Calculated properties

Crystal & Symmetry & Case & experiment & Method & Remark & Result \\
\hline
ZrSi (zirconium monosilicide) & Pm-3m & - & ZrSi (Cmcm): volume 17.49 Å³/atom (diffraction) & MACE-MPA-0 (machine-learned potential) & - & mean atomic volume 18.5 Å³ per atom \\
AuAg9InGe & Pm & - & - & GGA-PBEsol & - & mean distance between the germanium site and the 12 closest atoms 2.880 Å \\
TiCrCSi & R3m & - & - & GGA-PBEsol & - & a 2.926 Å; unit-cell parameter c 18.74 Å; density 5.017 g/cm3; mean NN distance 2.133 Å \\
SrTiGeO5 & P21/c & +2.4% biaxial strain in the (001) plane, other dimensions held & - & GGA-PBEsol & - & mean NN distance 1.872 Å; shortest bond length from Sr to its first coordination sphere 2.486 Å; d_max from Sr to its first coordination shell 2.620 Å \\
PbTiO3 (lead(II) titanate) & - & freestanding sheet & - & LDA & doubtful & effective mass of electrons 2.68 m0 \\
MgZnO2 & R-3m & -1% biaxial strain in the (0001) plane & - & revPBE+D3(BJ) & - & strain energy 2.415 meV/atom; average in-plane normal stress (+ tensile, − compressive) -3.645 GPa \\
InAl5P6 & Cm & - & - & GW (G₀W₀@PBE) & - & theoretical band gap 2.56 eV \\
tetragonal GeS2 & I-42d & - & GeS2 (phase not stated): formation enthalpy -125.4 kJ/mol (298 K) & SevenNet-l3i5 (machine-learned potential) & - & E_form -0.32 eV atom⁻¹ \\
EuPtGe3 & I4mm & - & volume 20.05 Å³/atom (293 K, diffraction) & GGA-PBEsol & - & mean atomic volume 19.6 Å³ per atom \\
PtPd2 & Cmcm & - & - & GGA-PBEsol & doubtful & average DOS within approximately ±0.4 eV of the Fermi level 1.534 states/eV per atom \\
BaSnZr2O6 & Cmcm & - & - & HSE06@PBE & - & theoretical band gap 3.83 eV \\
InAl3O6 & R3 & - & - & TPSS & - & effective mass of electrons 0.34 m0 \\
PtNiSi4 & R-3m & - & - & MS2 & - & theoretical band gap 0.00 eV \\
monoclinic WO3 & P21/c & +2% uniaxial strain along [010] & - & GGA-PBEsol & doubtful & reciprocal of the direction-averaged inverse hole effective mass 1.724 m0 \\
Ga2NSb & P3m1 & - & - & r2SCAN+rVV10 & doubtful: it includes the strain energy of another functional's geometry & E_form -0.13 eV atom⁻¹ \\
SnGeN2 & P-6m2 & - & - & rev-vdW-DF2 & - & density 5.743 g/cm3; mean NN distance 2.025 Å; a 3.508 Å; unit-cell parameter c 5.951 Å; mean distance between the tin site and the 3 closest atoms 2.025 Å \\
delafossite PdCrO2 & - & strained +1.2% in shear between [0001] and [1-100] & - & MACE-MPA-0 (machine-learned potential) & not the ground state & strain energy 0.173 meV/atom; shear stress 0.387 GPa \\
SrSnHfZrO6 & R3m & - & - & WC & doubtful: it includes the strain energy of another functional's geometry & E_form -2.95 eV atom⁻¹ \\
Tl3Al & P4/mmm & - & - & r²SCAN & - & average DOS within approximately ±0.2 eV of the Fermi level 0.425 states/eV per atom \\
HfZrTi2O8 & C222 & under biaxial strain of -1% in the (100) plane & - & GGA-PBEsol & - & theoretical band gap 2.21 eV \\
vacancy-ordered double perovskite Cs2PbCl6 & Fm-3m & +0.75% uniaxial strain along [111] & - & RPBE & doubtful & reciprocal of the direction-averaged inverse hole effective mass 2.251 m0 \\
TiSnNbTe6 & Cm & - & - & r²SCAN & doubtful & average DOS within approximately ±0.2 eV of the Fermi level 0.352 states/eV per atom \\
Sn2Si3Ge5 & I-4m2 & - & - & WC & - & E_form 0.07 eV atom⁻¹ \\
MgCoTi2O6 & R3 & +1.2% uniaxial strain parallel to [1-100] & - & GGA-PBE & - & theoretical band gap 0.51 eV \\